DFT results

r2SCAN+rVV10 run on orthorhombic antimony selenide finished: computed direct band gap = 1.14 eV; vs measured: smallest direct gap = 1.17 eV (orthorhombic, 298 K)
r2SCAN, from the Fermi surface run on PaRu2Ga (Fm-3m) finished: direction-averaged plasma frequency = 2.03 eV
DFT (r2SCAN) run on barium tellurite (BaTeO3) (R3m) finished: E_form = -1.99 eV per atom
DFT (r2SCAN) run on Na2ZnPCl (P63/mmc) finished: calculated density = 2.82 g/cm3, E_compound − E_competing phases = 8 meV per atom, cohesive energy (E_coh) = 2.83 eV per atom
r2SCAN+rVV10 run on K3NaV2O7 (C2/m) (remark: without LO-TO splitting) finished: highest-frequency Γ mode without LO–TO splitting = 923 cm^-1
r2SCAN+D4 run on β-GaO(OH) (Pmn21) finished: computed band gap = 4.17 eV; vs measured: GaO(OH) (α, Pnma): optical gap = 5.27 eV (direct allowed transition, sol-gel dip-coated film on quartz, UV-VIS absorption)
DFT (r2SCAN) run on LiAuIn4 (I422) finished: E_form = -0.22 eV per atom
DFT (r2SCAN) run on rubidium tantalate (RbTaO3) (Amm2) finished: atomic volume = 13.3 Å3/atom; vs measured: RbTaO3 (C2/m): volume = 16.53 Å³/atom (diffraction)
hybrid DFT (HSE06) run on NaBi3O4I2 (Amm2) finished: computed band gap = 2.67 eV
r2SCAN+rVV10 run on Nb5B8Cl2 (Immm) finished: atomic volume = 11.8 Å3/atom
DFT (r2SCAN) run on FeNiSb2 (P-3m1) finished: calculated density = 8.20 g/cm3, E_compound − E_competing phases = 99 meV per atom, cohesive energy (E_coh) = 3.65 eV per atom, electronic density of states at the Fermi level N(E_F) = 0.63 per eV per atom
DFT (r2SCAN) run on KSnGeH (P3m1) finished: ion-clamped dielectric constant (r²SCAN) = 10.01
PBEsol, Reuss's bound at 300 K run on YBe2Al2 (I4/mmm) finished: PBEsol Reuss bulk modulus K_R at 300 K = 90 GPa
DFT (PBE) run on NaZrIn2 (P4/mmm) finished: computed band gap = 0.00 eV
hybrid DFT (HSE06) run on K2Li2SiSe4 (P2/c) finished: computed band gap = 3.50 eV
PBEsol, fully quasi-harmonic run on MgIn (P4/mmm) finished: full-QHA α_V/3 at 300 K (PBEsol) = 31.0 ppm/°C